DFT results

r2SCAN+SOC run on CoO (P63mc, no. 186) (remark: not the ground state) finished: net spin moment = 1.49 Bohr magnetons per atom
r2SCAN run on BaMoWO6 (P-31c) finished: net spin moment = 0.22 Bohr magnetons per atom
LDA run on HfMn2Sb2 (I4/mmm, no. 139) finished: net spin moment = 1.01 Bohr magnetons per atom
r2SCAN run on Ti2ReIr2CoAl2 (P-4m2) finished: net spin moment = 0.06 Bohr magnetons per atom
optPBE-vdW run on Nb4W2CoNi (R-3m, no. 166) finished: net spin moment = 0.10 Bohr magnetons per atom
r2SCAN run on Co8BC3 (C2/m), spins ferromagnetic (remark: doubtful) finished: net spin moment = 0.48 Bohr magnetons per atom
PBEsol run on Mn2Rh3Ge (P63/mmc, no. 194), same cell size and shape as Mn2Co3Ge finished: net spin moment = 1.15 Bohr magnetons per atom
PBEsol run on V3Se4 (P-1, no. 2), -1.5% uniaxial strain parallel to [001] finished: net spin moment = 0.00 Bohr magnetons per atom
rev-vdW-DF2 run on CrPS3 (C2/m, no. 12), same cell size and shape as CrPSe3 finished: net spin moment = 0.56 Bohr magnetons per atom
optB88-vdW run on CrIrPd6 (P4/mmm, no. 123) (remark: doubtful) finished: net spin moment = 0.24 Bohr magnetons per atom
optB88-vdW run on Nb4ZrFe5 (P4/mmm, no. 123), under an applied pressure of 6 GPa finished: net spin moment = 0.39 Bohr magnetons per atom
LDA run on USbTe (P4/nmm, no. 129) finished: net spin moment = 0.81 Bohr magnetons per atom [experiment: saturation moment per atom 0.6433 μB (2 K, vibrating-sample magnetometry)]